DFT results

When RhPS [P2_13, #198] is calculated with r2SCAN+rVV10, the cell volume per atom is 15.0 Å³/atom.
We ran DFT (r2SCAN) on Li16Na2Sb [P-3m1, #164] and found that its cell volume per atom is 21.9 Å³/atom.
When Li2ZnSi [F-43m] is calculated with LAK, the cell volume per atom is 13.7 Å³/atom. Experimentally, Li2ZnSi (P-3m1) has a volume of 16.06 Å³/atom (diffraction).
We ran an independent-particle absorption spectrum (r2SCAN+rVV10, shifted to HSE06's gap) on tetragonal AuCsI3 perovskite [I4/mmm, #139] and found that its calculated absorption onset relative to the band gap is 0.03 eV.
When CoKO2 [R-3m, #166] is calculated with r2SCAN+rVV10, the formation energy from the elements is -1.48 eV/atom.
We ran DFT (r2SCAN) on Ag4MgY3 [Im-3m, #229] and found that its total magnetic moment per atom is 0.00 μ_B/atom.
We ran derived from r2SCAN and from harmonic phonons (PBEsol) on rock-salt NaF [Fm-3m] and found that its harmonic volumetric specific heat at 298 K calculated with PBEsol is 3.10 MJ/(m³·K).
We ran isotropic Eliashberg theory in r2SCAN on RuLaSi3 [I4mm, #107] and found that its superconducting transition temperature from isotropic Eliashberg theory is 1.0 K.